Calculated properties

Formula  Space group  System  Functional  Remark  Result  measured
stannite Cu2CdSnSe4  I-42m  Ni substituting for Cu, 1 in 8  r²SCAN+rVV10  -  net spin moment of the cell 1.074 μB; largest spin moment on one atom 0.889 μB  -
As7P  P1, triclinic  -  PET-OMat-S (machine-learned potential)  doubtful: it includes the strain energy of another functional's geometry  formation energy 0.05 eV per atom  -
BaRh2Sb(11-20) surface  R-3m, rhombohedral  slab thickness = 6.7 Å  PET-OMat-S (machine-learned potential)  -  surface energy 0.89 J/m²  -
BaCa(0 0 1) surface  P4/nmm, tetragonal  slab thickness = 9.0 Å  r²SCAN+SOC  doubtful: it includes the strain energy of another functional's geometry  surface energy 0.32 J/m²  -
Hf2Ni2Sn  P42/mnm, tetragonal  -  PBEsol  -  volume 16.3 Å³ per atom  -
4H-GaSe  -  -  MACE-MPA-0+D3(BJ) (machine-learned potential)  -  volume 24.7 Å³ per atom  volume 24.41 Å³/atom (diffraction)
BaNb7O9  P4/mmm, tetragonal  substitutional Cd on the Nb site (Cd_Nb) (site 1 of 3), 1/14 substitution  SevenNet-0 (machine-learned potential)  -  substitution energy 2.13 eV  -
CrAlSe3  P21/m, monoclinic  sheet, 2 layers thick  TASK  -  ionization potential 6.01 eV  -
CdZn4S3Se2  I-4m2  -  Stillinger-Weber (force field)  -  lowest optical phonon at the zone centre (negative if imaginary) 59.58 cm⁻¹  -
ZrAg5(1 1 0) surface  P4/mmm, tetragonal  slab thickness = 4.1 Å  HSE06  -  theoretical band gap 0.00 eV  -
rock-salt SnSe  Fm-3m  -  vdW-DF3-opt2  -  volume 27.2 Å³ per atom  volume 27.27 Å³/atom (diffraction)
MgZn4Se4Te  Imm2  (010) surface, 8.2 Å film  r²SCAN+D3(BJ)-ATM  -  electron affinity 3.57 eV  -